We ran r2SCAN on CaCu3Mn2Ru2O12 (space group C2/m) and found that its compression modulus is 217 GPa.

We ran PBEsol on orthorhombic yttrium orthoaluminate and found that its compression modulus is 203 GPa. When it is measured, the bulk modulus is 192 GPa.

When ZrNbC2 (space group R-3m) is calculated with PBEsol, the compression modulus is 279 GPa.

We ran r2SCAN on Al7Ru8IrO32 (space group P-1) and found that its compression modulus is 241 GPa.

When RbRe3As2 (space group C2/m) is calculated with r2SCAN, the compression modulus is 67 GPa.

When 1T-TiTe2 (space group P-3m1) is calculated with r2SCAN+rVV10, the compression modulus is 31 GPa. As measured, it has a bulk modulus of 28.6 GPa (1T, CdI2-type trigonal, powder, high-pressure synchrotron XRD).

When tetragonal cadmium diphosphide is calculated with r2SCAN, the compression modulus is 62 GPa.

We ran r2SCAN on Ti3Tc2Al (space group P4/mmm) and found that its compression modulus is 168 GPa.

We ran r2SCAN+rVV10 on Mg2Cd2Te3S (space group C2) and found that its compression modulus is 45 GPa.

We ran r2SCAN on La2Ni4CuGe3 (space group P4mm) and found that its compression modulus is 109 GPa.

When Mg2GeSiP4 (space group I-4) is calculated with r2SCAN, the compression modulus is 75 GPa.

When Ca2Au2Bi (space group Cmmm) is calculated with r2SCAN+rVV10, the compression modulus is 57 GPa.

When SrCoRuO5 (space group P21/c) is calculated with r2SCAN+U, the compression modulus is 101 GPa.

We ran r2SCAN+rVV10 on ScTiN2 (space group R-3m) and found that its compression modulus is 259 GPa.

We ran r2SCAN+rVV10 on rhombohedral antimony selenide (space group R-3m) and found that its compression modulus is 36 GPa. As measured, Sb2Se3 (Pnma) has a bulk modulus of 30 GPa (powder, pressure-volume equation of state).

We ran r2SCAN on LiMn2Al8 (space group Pbam) and found that its compression modulus is 80 GPa.

When GdFeSi (space group P4/nmm) is calculated with r2SCAN, the compression modulus is 84 GPa.

When AgIn24As7Se24 (space group P1) is calculated with r2SCAN+rVV10, the compression modulus is 33 GPa.

When Na2CeCu2Te4 (space group C2/m) is calculated with r2SCAN+rVV10, the compression modulus is 30 GPa.

We ran r2SCAN on MgTa2N4 (space group Cmcm) and found that its compression modulus is 218 GPa.

We ran r2SCAN+rVV10 on Nb2Te (space group C2/m) and found that its compression modulus is 117 GPa.

When Pd2S (space group Pnma) is calculated with r2SCAN, the compression modulus is 65 GPa.

We ran r2SCAN+rVV10 on Ba6In5N (space group R-3c) and found that its compression modulus is 30 GPa.

When FeSi2 (space group P4/mmm) is calculated with r2SCAN, the compression modulus is 197 GPa. Measurements on it find a bulk modulus of 182 GPa (α).

We ran r2SCAN+rVV10 on Ca2Mg(CO3)3 (space group P31c) and found that its compression modulus is 96 GPa.

When Y2InSn3 (space group Amm2) is calculated with r2SCAN, the compression modulus is 61 GPa.

When FeNbTe3 (space group P21/m) is calculated with r2SCAN+rVV10, the compression modulus is 28 GPa.

When CeCo9Si4 (space group I4/mcm) is calculated with r2SCAN, the compression modulus is 194 GPa.

When Ti4ZnAl11 (space group P4mm) is calculated with r2SCAN, the compression modulus is 115 GPa.

When Cs2K7 (space group R-3m) is calculated with r2SCAN, the compression modulus is 3 GPa.

We ran r2SCAN on Y2PdGe (space group P21/m) and found that its compression modulus is 86 GPa.

We ran r2SCAN on MgCdSi2As4 (space group I-4) and found that its compression modulus is 67 GPa.